According to DFT-PBEsol, LaRuAs2 (R-3m) (remark: without LO-TO splitting) has a highest zone-center phonon of 226 cm-1.
At the DFT-PBEsol level, monoclinic cobalt diarsenide (uniaxial strain ε = -1% along [010]) shows a volume of 14.9 Å³/atom. Measurements on unstrained CoAs2 (P21/c) find a volume of 15.42 Å³/atom (diffraction).
At the SCAN level, sodium thallium iron sulfide (NaTlFe2S4) (Cm) (remark: not the ground state; doubtful) shows a calculated band gap of 0.00 eV.
At the HISS level, Zn3Pb2STe4 (R3m) shows a calculated smallest direct gap of 1.276 eV and a hole mass (harmonic mean over directions) of 0.332 m_e.
According to optB86b-vdW, molybdenum vanadium carbide (MoV3C4) (Pmm2) (remark: doubtful: it includes the strain energy of another functional's geometry) has a formation energy of 0.16 eV/atom.
According to DFT-r2SCAN, CuAuAsO4 (I-4) (remark: without LO-TO splitting) has a highest zone-center phonon of 745 cm-1.
According to rev-vdW-DF2, indium gallium aluminum arsenide (InGa5AlAs7) (R3m) (remark: doubtful: the gap is so narrow that the bands may be crossed or inverted) has a calculated band gap of 0.06 eV.
According to DFT-r2SCAN, Ga3BP3Sb (Amm2) has a density of states within about 0.2 eV of the Fermi level of 0.037 states/eV per atom.